Simulation summary

When K2AgSb (C2221) is measured, the volume is 33.97 Å³/atom (diffraction). With PET-OMAD-S (machine-learned potential), we obtain for K₂AgSb [Cmcm] a volume of 33.0 Å3/atom.

Calculations on ordered Mg₀.₅Cd₀.₅SnO₂ [Pm] with DFT-LDA yield a volume of 16.0 Å3/atom.

With DFT-LDA, we obtain for Zr₂Sn₃Al₃ [P4̄m2] a volume of 19.6 Å3/atom.

Calculations on ordered AlP₀.₂₅As₀.₅Sb₀.₂₅ [I4̄2m] with DFT (PBE) yield a volume of 24.4 Å3/atom.

Calculations on TiVGe₂Si₂ [C2] with r2SCAN meta-GGA yield a volume of 14.2 Å3/atom.

Calculations on TiTaSi4 [F222] (-0.8% uniaxial strain along [100]) with MACE-MPA-0 (machine-learned potential) yield a volume of 14.3 Å3/atom.

Calculations on HfZr2TiO8 [P-42m] (-1.5% uniaxial strain along [001]) with SevenNet-l3i5 (machine-learned potential) yield a volume of 11.1 Å3/atom.

Calculations on ordered Ga₀.₅Al₀.₅As₀.₅Sb₀.₅ [P3m1] with MACE-MPA-0+D3(BJ) (machine-learned potential) yield a volume of 25.5 Å3/atom.

With MACE-MPA-0 (machine-learned potential), we obtain for WMoN2 [P-6m2] a volume of 9.9 Å3/atom.

With SevenNet-0 (machine-learned potential), we obtain for YScTa₂O₈ [P2] (under biaxial strain of +0.5% in the (001) plane) a volume of 12.7 Å3/atom.

With DFT-LDA, we obtain for InSc₅N₆ [P3̄m1] a volume of 11.1 Å3/atom.

In the lab, unstrained Se (P3221) shows a volume of 27.10 Å³/atom (diffraction). With SevenNet-l3i5+D3(BJ) (machine-learned potential), we obtain for Se (selenium) [P3₁21] (under biaxial strain of -2.4% in the (0001) plane) a volume of 24.6 Å3/atom.

Calculations on hexagonal niobium diboride with r2SCAN meta-GGA yield a volume of 9.3 Å3/atom.

Calculations on ordered W₀.₂₅Mo₀.₇₅S₂ [P6̄m2] (under biaxial strain of -0.5% in the (0001) plane) with PBE+D3(BJ) yield a volume of 17.2 Å3/atom.

With rev-vdW-DF2, we obtain for PF5 [P63/mmc] a volume of 13.1 Å3/atom.

Calculations on Ge7S2Se5 [Immm] with DFT (PBE) yield a volume of 22.0 Å3/atom.

Calculations on GeBi₂Sb₂Te₇ [P3̄m1] with rev-vdW-DF2 yield a volume of 32.4 Å3/atom.

Calculations on MnFeCo2Ni4 [Pmm2] (+1% uniaxial strain along [001]) with MEAM (force field) yield a volume of 11.3 Å3/atom.

With DFT (PBEsol), we obtain for Ag₃Cu₃Sn₂ [Pmm2] (under biaxial strain of -0.75% in the (100) plane) a volume of 16.2 Å3/atom.

Calculations on ordered Sc₀.₅In₀.₅N [Pna2₁] with DFT (PBE) yield a volume of 15.3 Å3/atom.

Calculations on Zn₅Ga₃ [R3̄m] with PET-OMAD-S (machine-learned potential) yield a volume of 15.6 Å3/atom.

Calculations on HfZr2SiO8 [Cmm2] with PBE+U yield a volume of 11.7 Å3/atom.

Calculations on Co2ZrSi2 [I4/mmm] with MACE-MPA-0 (machine-learned potential) yield a volume of 13.6 Å3/atom.

Calculations on Pb₆SeTe₅ [C2/m] with PET-OMAD-S (machine-learned potential) yield a volume of 32.6 Å3/atom.